When CrNbCN [R3m] is calculated with DFT (PBE), the length of lattice vector a is 3.089 Å, the lattice parameter c is 14.60 Å, the ρ_calc is 7.058 g/cc, the average nearest-neighbor distance is 2.102 Å, the min. Cr–1NN distance is 2.019 Å and the longest center-to-vertex distance in the Cr coordination polyhedron is 2.241 Å. As measured, KLaTe2 (R-3m) has a = 4.666 Å (single crystal, single-crystal X-ray diffraction). We ran DFT (PBE) on KLaTe2 [R-3m] and found that its length of lattice vector a is 4.722 Å, its lattice parameter c is 24.67 Å, its ρ_calc is 4.531 g/cc, its average nearest-neighbor distance is 3.337 Å, its min. K–1NN distance is 3.591 Å and its longest center-to-vertex distance in the K coordination polyhedron is 3.591 Å.